DFT results

Q: What does r2SCAN meta-GGA give for trigonal CrNaRbO₄ (No. 159)?
A: The heat of formation is -2.08 eV per atom.

Q: What does DD-RSH-CAM with spin-orbit coupling give for ilmenite cadmium metastannate (No. 148)?
A: The theoretical band-gap energy is 3.91 eV.
Experimentally, it has a band gap of 3.07 eV (ilmenite).

Task: estimate the HSE06 hybrid DFT result for Ni2SiO4 (Fd-3m).
Answer: highest Γ-point phonon frequency without LO–TO splitting (HSE06) 845 1/cm, integrated molar absorption coefficient of the strongest IR line at the HSE06 level 3152 km/mol per formula unit, HSE06 total integrated infrared absorption intensity per unit volume 75.70 km/mol per Å³, HSE06-calculated ratio of the strongest infrared line's strength to the summed strength of all lines 64 % and HSE06 frequency of the most intense IR mode 806 1/cm
Measurements on it find a highest zone-centre phonon of 848 cm⁻¹ (Raman).

Q: What does Boltzmann equation in r²SCAN+rVV10, with Be's mass set to 65.4 give for tetragonal BeAs₂ (No. 98) (temperature: 300, mass of: Be, mass: 65.4)?
A: The coherence fraction κC/(κP + κC) at 300 K from r2SCAN BTE calculations with one element's mass modified is 2.38 %, the four-phonon contribution to the total scattering rate of heat-carrying phonons at 300 K with one element's mass modified (BTE, r2SCAN) is 6.6 %, the phonon MFP at 50% κL accumulation at 300 K from the r2SCAN BTE with the atomic mass of one element modified is 34.2 nm, the lattice thermal conductivity along the a axis at 300 K from the Boltzmann transport equation in r2SCAN with the atomic mass of one element changed is 4.09 W/m-K, the b-axis lattice thermal conductivity at 300 K (BTE, r2SCAN) with the atomic mass of one element changed is 4.09 W/m-K and the phonon thermal conductivity in the c direction at 300 K from the BTE with r2SCAN force constants and one element assigned a different mass is 5.73 W/m-K.

Q: What does r²SCANh give for adamite (Zn₂AsO₅H)?
A: The heat of formation is -1.51 eV per atom.
As measured, Zn2AsO5H (Pnnm) has a formation enthalpy of -1402 kJ/mol (powder, 298.15 K, acid-solution calorimetry in 5 N HCl).

Q: What does r2SCAN meta-GGA give for the hexagonal V₅Ge₃C (213̄0) surface (No. 193)?
A: The γ_surf is 1.99 J m⁻².

Q: What does r²SCANh, of the electrons alone, at long wavelengths give for Zn2Ti3O8 (P63mc)?
A: The double refraction is 0.354 and the refractive index n is 2.204.

Task: estimate the Meep, on r²SCAN with the gap of HSE06 result for K3Tl(TeO3)2 (P-3).
Answer: metalens zone efficiency at 532 nm 20.8 %